DFT results

According to DFT (PBEsol), trigonal RhSn$_{4}$ (P3$_{1}$21, trigonal) (+1% equibiaxial strain in (11$\bar{2}$0)) has a volume of 23 Å³/atom.
At the hybrid DFT (HSE06) level, tetragonal Pb$_{2}$Cd$_{2}$SnS$_{5}$ (I4mm, tetragonal) shows a volume of 24 Å³/atom.
According to DFT (PBEsol), tetragonal Co$_{8}$Ru (I4/mmm, tetragonal) has a volume of 11 Å³/atom.
At the LDA+U level, rhombohedral ZnCrF$_{6}$ (R$\bar{3}$, rhombohedral) shows a volume of 11 Å³/atom.
At the PBEsol+D3(BJ) level, SeS2 (R-3m) shows a volume of 20 Å³/atom.
According to rev-vdW-DF2, W2CrSe4Te2 (P3m1) has a volume of 22 Å³/atom.
According to DFT (r2SCAN), RuNi6Pd2 (Immm) has a volume of 12 Å³/atom.
According to DFT (PBEsol), monoclinic Cu$_{5}$Si (C2/m, monoclinic) has a volume of 11 Å³/atom.
At the DFT (PBEsol) level, monoclinic Fe$_{2}$IrRh$_{3}$Pt$_{3}$ (Cm, monoclinic) (+0.5% equibiaxial strain in (010)) (remark: not the ground state) shows a volume of 14 Å³/atom.
According to r2SCAN+D3(BJ)+SOC, orthorhombic UBC (Cmcm, orthorhombic) has a volume of 12 Å³/atom.
At the DFT (PBEsol) level, LuIn3 (Pm-3m) shows a volume of 23 Å³/atom. When it is measured, the volume is 23.59 Å³/atom (diffraction).
At the rVV10 level, orthorhombic CBr$_{4}$N$_{2}$S$_{3}$ (Pna2$_{1}$, orthorhombic) (at 2 gigapascals) shows a volume of 21 Å³/atom.
According to MACE-MPA-0 (machine-learned potential), orthorhombic RuCo$_{4}$Al$_{5}$ (Cmmm, orthorhombic) has a volume of 12 Å³/atom.
According to DFT (r2SCAN), hexagonal SrMgAl$_{4}$ (P6/mmm, hexagonal) has a volume of 22 Å³/atom.
According to MACE-MPA-0 (machine-learned potential), VRh (Cmmm) (-1.5% uniaxial strain along [010]) has a volume of 14 Å³/atom. Experiment gives unstrained VRh (P4/mmm) a volume of 13.58 Å³/atom (diffraction).
At the DFT (r2SCAN) level, monoclinic Au$_{3}$Ag$_{6}$In$_{2}$ (C2/m, monoclinic) shows a volume of 18 Å³/atom.
At the DFT (PBEsol) level, monoclinic Mo$_{2}$WRu$_{4}$Co (C2/m, monoclinic) shows a volume of 14 Å³/atom.
According to OFR2, cubic PdSi$_{2}$ (Fm$\bar{3}$m, cubic) has a volume of 16 Å³/atom.
According to rev-vdW-DF2, trigonal TiMo$_{2}$S$_{2}$Se$_{4}$ (P3m1, trigonal) (-3% [1$\bar{1}$00] uniaxial strain) has a volume of 20 Å³/atom.
At the DFT (PBEsol) level, tetragonal Zn$_{4}$O$_{3}$S (I$\bar{4}$2m, tetragonal) (+1.6% [110] uniaxial strain) shows a volume of 13 Å³/atom.
At the PBEsol+D3 level, tetragonal Cs$_{2}$PbF$_{2}$Cl$_{4}$ (I4/mmm, tetragonal) shows a volume of 28 Å³/atom.
According to DFT (PBEsol), cubic CdVF$_{6}$ (Fm$\bar{3}$m, cubic) (FM) has a volume of 17 Å³/atom.
At the DFT (r2SCAN) level, cubic V$_{4}$RhPt (F$\bar{4}$3m, cubic) (+2.4% equibiaxial strain in (001)) shows a volume of 14 Å³/atom.
According to DFT (PBEsol), Ni2Nb2Si3Ge (P4mm) has a volume of 13 Å³/atom.
According to SevenNet-l3i5 (machine-learned potential), cubic NaIn$_{3}$ (Pm$\bar{3}$m, cubic) has a volume of 26 Å³/atom.
According to DFT (r2SCAN), monoclinic Mn$_{3}$SeO$_{8}$ (P2, monoclinic) (remark: not the ground state) has a volume of 10 Å³/atom.
According to PET-OMAD-S+D3(BJ) (machine-learned potential), C4H10N2S4 (P21/c) has a volume of 11 Å³/atom.
According to DFT (PBEsol), orthorhombic Li$_{2}$GeO$_{3}$ (Cmc2$_{1}$, orthorhombic) has a volume of 11 Å³/atom. Experiment gives Li2GeO3 (Cmc21) a volume of 10.66 Å³/atom (diffraction).
According to DFT (PBEsol), rhombohedral HfCoSi (R$\bar{3}$m, rhombohedral) has a volume of 16 Å³/atom.
According to DFT (r2SCAN), TaPd7 (Fm-3m) has a volume of 15 Å³/atom.
At the DFT (PBEsol) level, Nb6AlSb (Pm-3) shows a volume of 18 Å³/atom.
According to PET-MAD-S 1.6 (machine-learned potential), orthorhombic Cs$_{2}$TiF$_{2}$Br$_{2}$Cl$_{2}$ (Fmmm, orthorhombic) has a volume of 30 Å³/atom.